First-principles data

WCa3O6 (#14) by r2SCAN+rVV10 → energy of formation -3.11 eV per atom [measured: formation enthalpy -2930 kJ/mol (298 K, thermochemical tables)]
Hf2Al2MgY2BaO12 (#122) by HSEsol → energy of formation -3.45 eV per atom
Sn4ZnPt9Sc5 (#82) by DFT-r2SCAN → energy of formation -0.98 eV per atom
W3K3O10 (#63) by DFT-r2SCAN → energy of formation -2.36 eV per atom
BiSbO3 (#18) by DFT-r2SCAN → energy of formation -1.35 eV per atom
TcHg7Mg7LiSe8S8 (#6) by r2SCANh → energy of formation -0.87 eV per atom
Au3Fe2B (#11) by DFT-r2SCAN → energy of formation -0.01 eV per atom
CsK2Sb (Fm-3m) by r2SCAN+rVV10 → energy of formation -0.59 eV per atom